Computed values

In the lab, HfV2 (Fd-3m) shows a Debye temperature of 187 K (Laves phase, calorimetric). optB86b-vdW predicts that C15 HfV2 in Fd-3m has a compressional wave velocity vp of 4.01 km/s, a transverse sound speed cT of 0.541 km/s and a Debye temperature θD of 72.7 K.

In the lab, Pd2LiGe (Fm-3m) shows a Debye temperature of 244 K (from the heat capacity's T³ term, on a polycrystal). r2SCAN+D4 gives full-Heusler Pd2LiGe a compressional wave velocity vp of 4.56 km/s, a transverse sound speed cT of 1.98 km/s and a Debye temperature θD of 263 K.

Experimentally, KF (Fm-3m) has a longitudinal speed of sound of 4.63 km/s (rock salt, polycrystal), a transverse speed of sound of 2.548 km/s (NaCl structure, polycrystal, derived from elastic constants and density, VRH average) and a Debye temperature of 336 K (calorimetric, low-temperature limit). r²SCAN predicts that KF in Fm-3m has a compressional wave velocity vp of 4.80 km/s, a transverse sound speed cT of 2.65 km/s and a Debye temperature θD of 324 K.

Measurements on K0.30MoO3 (alloy, C2/m) find a Debye temperature of 320 K (calorimetric, low-temperature specific heat). revPBE gives K3Mo10O30 in C2/m a compressional wave velocity vp of 3.97 km/s, a transverse sound speed cT of 2.29 km/s and a Debye temperature θD of 234 K.

Measurements on CaO (Fm-3m) find a longitudinal speed of sound of 8.12 km/s (rock salt, polycrystal), a transverse speed of sound of 4.932 km/s (rock salt, 298 K, Hill average of single-crystal constants, ultrasonic pulse) and a Debye temperature of 654 K (lime, polycrystal, 298 K, from elastic constants, 98% dense). LAK gives B1 CaO a compressional wave velocity vp of 8.21 km/s, a transverse sound speed cT of 4.95 km/s and a Debye temperature θD of 677 K.

Experiment gives ZnSb (Pbca) a longitudinal speed of sound of 3.91 km/s (at room temperature, from ultrasonic elastic constants), a transverse speed of sound of 2.206 km/s (polycrystal, 295 K, ultrasonic pulse-echo) and a Debye temperature of 225 K (orthorhombic, 80 K). vdW-DF-cx predicts that orthorhombic ZnSb in Pbca has a compressional wave velocity vp of 3.85 km/s, a transverse sound speed cT of 2.17 km/s and a Debye temperature θD of 248 K.

In the lab, PtHg2 (P4/mmm) shows a Debye temperature of 167 K (tetragonal, from two-phase Hg63Pt37 sample, Mössbauer recoil-free fraction). r2SCAN+D3 predicts that PtHg2 in P4/mmm has a compressional wave velocity vp of 3.14 km/s, a transverse sound speed cT of 1.43 km/s and a Debye temperature θD of 168 K.

Experimentally, Cr3Ir (Pm-3n) has a Debye temperature of 449 K (calorimetric, specific heat). optB88-vdW gives Cr3Ir in Pm-3n a compressional wave velocity vp of 5.55 km/s, a transverse sound speed cT of 2.94 km/s and a Debye temperature θD of 418 K.

In experiments on Cu3YBa2O7 (Pmmm), the longitudinal speed of sound is 4.2 km/s (ceramic, 300 K), the transverse speed of sound is 2.6 km/s (ceramic, 300 K) and the Debye temperature is 374 K (Y-123, calorimetric, approximate, sample with single transition, fit for T^2 = 0.16-36 K2, low-temperature specific heat). revPBE+D3 predicts that Cu3YBa2O7 in #47 has a compressional wave velocity vp of 5.52 km/s, a transverse sound speed cT of 3.03 km/s and a Debye temperature θD of 420 K.

Measurements on ZrV2 (Fd-3m) find a Debye temperature of 219 K (Laves phase, calorimetric). optB88-vdW gives C15 ZrV2 in Fd-3m a compressional wave velocity vp of 4.96 km/s, a transverse sound speed cT of 1.34 km/s and a Debye temperature θD of 178 K.

Measurements on MnGa4 (Im-3m) find a Debye temperature of 389 K (cubic PtHg4 type, calorimetric, relaxation calorimetry). r2SCAN+D4 predicts that MnGa4 in Im-3m has a compressional wave velocity vp of 5.35 km/s, a transverse sound speed cT of 3.28 km/s and a Debye temperature θD of 418 K.

Measurements on SnCdP2 (I-42d) find a Debye temperature of 264 K (chalcopyrite). r2SCAN+D3 predicts that chalcopyrite SnCdP2 has a compressional wave velocity vp of 4.76 km/s, a transverse sound speed cT of 2.56 km/s and a Debye temperature θD of 287 K.

Experiment gives AlHfPd2 (Fm-3m) a Debye temperature of 182 K (polycrystal, calorimetric, T³ term of the low-temperature heat capacity). r2SCAN+D4 predicts that L21 AlHfPd2 has a compressional wave velocity vp of 4.36 km/s, a transverse sound speed cT of 1.48 km/s and a Debye temperature θD of 198 K.

In the lab, NiZr2 (I4/mcm) shows a longitudinal speed of sound of 4.3 km/s (tetragonal CuAl2-type, 300 K, ultrasonic sound velocity), a transverse speed of sound of 1.801 km/s (tetragonal CuAl2-type, 300 K, ultrasonic sound velocity) and a Debye temperature of 240 K (polycrystal, calorimetric, relaxation calorimetry). MS2 gives CuAl2-type NiZr2 a compressional wave velocity vp of 4.62 km/s, a transverse sound speed cT of 1.78 km/s and a Debye temperature θD of 223 K.

r2SCAN+D3 gives Fe2LuO4 in #166 (remark: D3 may have made this false) a compressional wave velocity vp of 6.02 km/s, a transverse sound speed cT of 2.97 km/s and a Debye temperature θD of 433 K.

Experimentally, VSi2 (P6422) has a longitudinal speed of sound of 8.757 km/s (ultrasonic), a transverse speed of sound of 5.535 km/s (ultrasonic) and a Debye temperature of 665 K (calorimetric, low-temperature specific heat). optB88-vdW gives C40 VSi2 a compressional wave velocity vp of 8.76 km/s, a transverse sound speed cT of 5.53 km/s and a Debye temperature θD of 772 K.

Measurements on Bi (R-3m) find a longitudinal speed of sound of 2200 m/s (polycrystal), a transverse speed of sound of 1.1 km/s (polycrystal, 293 K) and a Debye temperature of 119 K (rhombohedral). optB88-vdW predicts that rhombohedral Bi in #166 has a compressional wave velocity vp of 2.36 km/s, a transverse sound speed cT of 1.25 km/s and a Debye temperature θD of 120 K.

Measurements on Os2CsO6 (Fd-3m) find a Debye temperature of 232 K (β-pyrochlore). DFT-LDA gives β-pyrochlore Os2CsO6 a compressional wave velocity vp of 5.89 km/s, a transverse sound speed cT of 3.40 km/s and a Debye temperature θD of 464 K.

MS2 predicts that Li2MoO4 in R-3 has a compressional wave velocity vp of 4.81 km/s, a transverse sound speed cT of 2.42 km/s and a Debye temperature θD of 337 K.

In experiments on IrV3 (Pm-3n), the Debye temperature is 460 K (A15). rVV10 gives A15 IrV3 a compressional wave velocity vp of 6.18 km/s, a transverse sound speed cT of 3.40 km/s and a Debye temperature θD of 467 K.

GGA-PBEsol gives double perovskite WNiBa2O6 a compressional wave velocity vp of 5.56 km/s, a transverse sound speed cT of 3.05 km/s and a Debye temperature θD of 432 K.

Experiment gives YS (Fm-3m) a longitudinal speed of sound of 5.79 km/s (from the elastic constants, on a single crystal), a transverse speed of sound of 3181 m/s (NaCl type, polycrystal) and a Debye temperature of 370 K (from elastic constants, calculated from measured sound velocities, sound velocity). MS2 predicts that rock-salt YS in Fm-3m has a compressional wave velocity vp of 5.84 km/s, a transverse sound speed cT of 3.13 km/s and a Debye temperature θD of 354 K.

In experiments on FeNbSb (F-43m), the Debye temperature is 375 K (polycrystal, calorimetric, C/T vs T² fit below 11 K). rev-vdW-DF2 predicts that half-Heusler FeNbSb has a compressional wave velocity vp of 5.71 km/s, a transverse sound speed cT of 3.08 km/s and a Debye temperature θD of 392 K.

GGA-PBEsol predicts that MgCaSi in #62 has a compressional wave velocity vp of 6.89 km/s, a transverse sound speed cT of 4.28 km/s and a Debye temperature θD of 498 K.

As measured, NiSe2 (Pa-3) has a Debye temperature of 297 K (calorimetric, near 0 K, from T^3 law). revPBE predicts that pyrite-type NiSe2 in #205 has a compressional wave velocity vp of 4.15 km/s, a transverse sound speed cT of 2.26 km/s and a Debye temperature θD of 287 K.

In experiments on RbBi2 (Fd-3m), the Debye temperature is 127 K (single crystal, calorimetric, low-temperature specific heat). BEEF-vdW predicts that RbBi2 in Fd-3m has a compressional wave velocity vp of 2.33 km/s, a transverse sound speed cT of 1.12 km/s and a Debye temperature θD of 110 K.

Measurements on Cu2CaBa2Tl2O8 (I4/mmm) find a Debye temperature of 254 K (Tl-2212, polycrystal, calorimetric, low-temperature limit, low-temperature specific heat). vdW-DF3-opt2 gives Tl-2212 (Cu2CaBa2Tl2O8) a compressional wave velocity vp of 4.63 km/s, a transverse sound speed cT of 2.56 km/s and a Debye temperature θD of 345 K.

Measurements on CeB6 (Pm-3m) find a Debye temperature of 381 K (298 K, from elastic constants). optB86b-vdW gives CeB6 in Pm-3m a compressional wave velocity vp of 8.29 km/s, a transverse sound speed cT of 4.99 km/s and a Debye temperature θD of 739 K.

In experiments on CuInSe2 (I-42d), the longitudinal speed of sound is 4.143 km/s (polycrystal, 295 K, ultrasonic pulse-echo), the transverse speed of sound is 2.1 km/s (diamond-like, literature experiment) and the Debye temperature is 221.9 K (chalcopyrite). DFT-LDA predicts that chalcopyrite CuInSe2 in I-42d has a compressional wave velocity vp of 4.13 km/s, a transverse sound speed cT of 2.02 km/s and a Debye temperature θD of 234 K.

Experiment gives Al5Co2 (P63/mmc) a Debye temperature of 601 K (single crystal, calorimetric, relaxation calorimetry). GGA-PBEsol predicts that Al5Co2 in #194 has a compressional wave velocity vp of 7.59 km/s, a transverse sound speed cT of 4.50 km/s and a Debye temperature θD of 622 K.

optB88-vdW gives CsCl-type CdTm in #221 a compressional wave velocity vp of 3.29 km/s, a transverse sound speed cT of 1.72 km/s and a Debye temperature θD of 191 K.

In experiments on Si (Fd-3m), the longitudinal speed of sound is 9 km/s (293 K), the transverse speed of sound is 5.34 km/s and the Debye temperature is 640 K (diamond, 300 K). optB86b-vdW predicts that c-Si has a compressional wave velocity vp of 8.71 km/s, a transverse sound speed cT of 5.22 km/s and a Debye temperature θD of 627 K.